{"compound": "Ge3Si3N8", "space_group": "Pm", "method": "PET-MAD-S 1.6 (machine-learned potential)", "volume per atom [Å³/atom]": 11.3}
{"compound": "PtNi3Si4", "space_group": "Pm, No. 6", "system": "-0.5% biaxial strain parallel to (001)", "method": "revPBE", "volume per atom [Å³/atom]": 13.1}
{"compound": "ZB gallium arsenide", "system": "+1% biaxial strain parallel to (110)", "method": "Tersoff (force field)", "volume per atom [Å³/atom]": 22.9, "experiment": "unstrained GaAs (F-43m): volume 22.59 Å³/atom (diffraction)"}
{"compound": "HfSi (hafnium monosilicide)", "space_group": "Cmmm, No. 65", "method": "optB88-vdW", "volume per atom [Å³/atom]": 17.9, "experiment": "HfSi (Pnma): volume 16.97 Å³/atom (diffraction)"}
{"compound": "InBAsSb", "space_group": "R3m, No. 160", "method": "DFT (PBE)", "volume per atom [Å³/atom]": 22.1}
{"compound": "Sr2HfSnO6", "space_group": "C2/m, No. 12", "system": "P = 1.5 GPa", "method": "DFT (PBE)", "volume per atom [Å³/atom]": 13.7}
{"compound": "Lu2GaScO6", "space_group": "P-6m2", "method": "MACE-MPA-0 (machine-learned potential)", "volume per atom [Å³/atom]": 12.7}
{"compound": "Y3CoB7", "space_group": "Cmcm, No. 63", "method": "DFT (PBE)", "volume per atom [Å³/atom]": 11.3}
{"compound": "TiGeO4", "space_group": "F-43m, No. 216", "system": "P = 1.5 GPa", "method": "WC", "volume per atom [Å³/atom]": 22.3}
{"compound": "Hf2MoN3", "space_group": "Immm, No. 71", "method": "PET-OMat-S (machine-learned potential)", "volume per atom [Å³/atom]": 11.2}
{"compound": "RuSi (ruthenium monosilicide)", "space_group": "Fm-3m, No. 225", "method": "DFT (PBEsol)", "volume per atom [Å³/atom]": 14.2}
{"compound": "PbCO3 (lead carbonate)", "space_group": "Pnma, No. 62", "method": "PET-OMAD-S (machine-learned potential)", "volume per atom [Å³/atom]": 14.7, "experiment": "volume 13.54 Å³/atom (diffraction)"}
{"compound": "SiGeC14", "space_group": "Imm2, No. 44", "system": "-0.75% biaxial strain parallel to (100)", "method": "DFT (PBE)", "volume per atom [Å³/atom]": 7.0}
{"compound": "Ag", "space_group": "Fm-3m", "method": "DFT (PBEsol)", "volume per atom [Å³/atom]": 16.6, "experiment": "volume 17.06 Å³/atom (diffraction)"}
{"compound": "Ba3Ti2SnO9", "space_group": "Pmm2", "method": "rigid-ion Morse (force field)", "remark": "doubtful", "volume per atom [Å³/atom]": 13.2}
{"compound": "MgCdB4C4", "space_group": "P2/m", "method": "DFT (PBE)", "volume per atom [Å³/atom]": 10.3}